* trigonal MgPt2Si2Y (P-3m1, no. 164): PBEsol resistivity ρ at 300 K 22.4 uOhm cm
* ZrNbMo2N4 (Pmm2): r²SCAN resistivity ρ at 300 K 38.3 uOhm cm
* MgY2 (P4/mmm): PBEsol resistivity ρ at 300 K 92.0 uOhm cm
* tetragonal CoIn5La (P4/mmm, no. 123): r²SCAN resistivity ρ at 300 K 15.4 uOhm cm
* cubic CuLaMgZn (F-43m, no. 216): r²SCAN resistivity ρ at 300 K 39.2 uOhm cm
* orthorhombic N4NbTa2Ti (Pmm2, no. 25): r²SCAN resistivity ρ at 300 K 34.0 uOhm cm
* hexagonal Al3Ga2PtSc3 (P-62m, no. 189): PBEsol resistivity ρ at 300 K 29.5 uOhm cm
* HfNiAg (I4mm): PBEsol resistivity ρ at 300 K 13.4 uOhm cm
* tetragonal Ag2AlPd2 (I4/mmm, no. 139): PBEsol resistivity ρ at 300 K 3.7 uOhm cm
* rhombohedral AlMo3PdTi3 (R3, no. 146): PBEsol (remark: doubtful) resistivity ρ at 300 K 196.9 uOhm cm
* tetragonal Ga3PdSr (I4mm, no. 107), fixed SrPdAl3 cell: r²SCAN resistivity ρ at 300 K 17.6 uOhm cm
* tetragonal IrRu2Sc3 (P4/mmm, no. 123), fixed Sc3Ru2Ni cell: PBEsol resistivity ρ at 300 K 5.6 uOhm cm
* tetragonal GaPdRuTi (I-4m2, no. 119), fixed ZrRuPdGa cell: r²SCAN resistivity ρ at 300 K 31.8 uOhm cm
* Sr2PtRh3 (R-3m): r²SCAN resistivity ρ at 300 K 28.9 uOhm cm
* tetragonal Au2BaGa2 (I4/mmm, no. 139): r²SCAN resistivity ρ at 300 K 33.3 uOhm cm
* orthorhombic Al5TaTi2 (Pmmm, no. 47): r²SCAN resistivity ρ at 300 K 13.0 uOhm cm
* orthorhombic Ni3PdSi4 (Amm2, no. 38), -1% isotropic strain within the (100) plane: r²SCAN resistivity ρ at 300 K 12.2 uOhm cm
* tetragonal Ag2Au2Sr (I4/mmm, no. 139): PBEsol resistivity ρ at 300 K 12.6 uOhm cm
* orthorhombic Mg6SnZn (Amm2, no. 38): PBEsol (remark: doubtful: it relaxed to a cell whose proportions differ from the given one's by over 8%) resistivity ρ at 300 K 15.1 uOhm cm
* monoclinic AlCaZn (C2/m, no. 12): r²SCAN resistivity ρ at 300 K 24.3 uOhm cm
* tetragonal PtRhTiZn (I-4m2, no. 119), fixed TiPtNiZn cell: r²SCAN resistivity ρ at 300 K 9.0 uOhm cm
* RhCu (P4mm), on the lattice of PtCu: r²SCAN resistivity ρ at 300 K 23.4 uOhm cm
* YZr3N4 (Cmmm): PBEsol resistivity ρ at 300 K 14.4 uOhm cm
* orthorhombic B2TaTi (Amm2, no. 38): PBEsol resistivity ρ at 300 K 11.7 uOhm cm
* hexagonal PtZn3 (P-6m2, no. 187): PBEsol resistivity ρ at 300 K 9.2 uOhm cm
* monoclinic GeMoSi5Ti2 (C2, no. 5): r²SCAN resistivity ρ at 300 K 18.0 uOhm cm
* tetragonal IrMo2Ni (P4/mmm, no. 123): r²SCAN resistivity ρ at 300 K 13.4 uOhm cm
* cubic IrPd3 (Pm-3m, no. 221): r²SCAN resistivity ρ at 300 K 6.6 uOhm cm
* trigonal NVW (P31m, no. 157): r²SCAN resistivity ρ at 300 K 60.7 uOhm cm
* HfTiLi2 (P4mm): PBEsol resistivity ρ at 300 K 41.4 uOhm cm
* YNi2B2C (I4/mmm), -1.2% biaxial strain in the (100) plane: PBEsol resistivity ρ at 300 K 24.7 uOhm cm [experimental value: unstrained YNi2B2C (I4/mmm): resistivity = 36 μΩ cm (single crystal, 300 K)]
* alpha-tantalum, +2.4% uniaxial deformation along [111], cell otherwise fixed: PBEsol resistivity ρ at 300 K 14.3 uOhm cm [experimental value: unstrained Ta (bcc, Im-3m): resistivity = 12.45 μΩ cm (298 K)]